Simulation summary

Crystal	Space group	Case	Functional	Remark	Result	lab value
Pt2Au(100) surface	I4/mmm, #139	5.6 Å thick	EAM (force field)	-	surface energy γ 1.1 J m⁻²	-
Mg6SiCTe2	Fm-3m	-	DFT (PBEsol)	-	average electron effective mass 0.31 m_0	-
Y2CrMnO6	P21/c, #14	-	hybrid DFT (HSE06)	not the ground state	smallest interatomic separation 1.892 Å	-
CdZn4S4Se(100) surface	I-4m2, #119	5.8 Å thick	r2SCAN+D4	-	VBM depth below vacuum 5.9 eV	-
Sc3GeTe2	Fddd	(010) surface, 8.5 Å film	DFT-LDA	-	density of electronic states g(E) within roughly 0.2 eV on either side of the Fermi level 0.419 states/eV per atom	-
Mg3N2 (trimagnesium dinitride)	Ia-3, #206	tungsten dopant on a magnesium site, 1 in every 24 substituted	BLYP	-	net μ_spin per cell 1.99 μ_B; maximum local spin moment 1.142 μ_B	-
BaVAs2O8(100) surface	C2/m, #12	4.1 Å thick	HSE12s	doubtful: this k-mesh is coarse for a metal	electron affinity χ 5.8 eV	-
YbFe2Ge2	I4/mmm	(100) surface, 5.8 Å film	HISS	-	calculated bandgap energy 0.0 eV	bulk YbFe2Ge2 (I4/mmm): band gap 0 eV (a metal, no gap)
Zr3PtPd2Zn3	P31m, #157	-	DFT (PBEsol)	-	density of electronic states g(E) within roughly 0.4 eV on either side of the Fermi level 0.691 states/eV per atom	-
Zr4CuGa	I422	neutral Cu-on-Zr antisite, 24-atom cell, from the pure elements	MACE-MPA-0 (machine-learned potential)	doubtful: it relaxed to a cell whose proportions differ from the given one's by over 8%	formation enthalpy 1.1 eV	-
Na3Mg2BiO6	C2/m, #12	rubidium dopant on a sodium site (site 1 of 2), 1 in every 12 substituted	DFT (r2SCAN)	-	lattice parameter a 5.467 Å; lattice parameter b 9.429 Å; cell length c 5.811 Å; average distance from the dopant site to its 6 nearest neighbors 2.580 Å; lattice volume change on a per-atom basis 3.243 %	-
La3CoBi	I4/mcm, #140	-	DFT (PBEsol)	-	enthalpy of formation -0.5 eV atom⁻¹	-
LaScGa6	P4/mmm, #123	indium dopant on a gallium site (next to 8 Ga and 4 La), 1 in every 24 substituted	PET-OMat-S (machine-learned potential)	-	energy of substitution 0.3 eV	-
Rb2CoNi2S4	Fmmm, #69	neutral cobalt vacancy defect, 36-atom supercell, referenced to the pure elements	SevenNet-l3i5 (machine-learned potential)	-	formation enthalpy 1.3 eV	-
Sb2Si2O7	C2/m, #12	-	hybrid DFT (HSE06)	-	cell volume per atom 14 A^3/atom	-
CsH2PO4	Fdd2	-	hybrid DFT (HSE06)	-	calculated bandgap energy 7.0 eV	-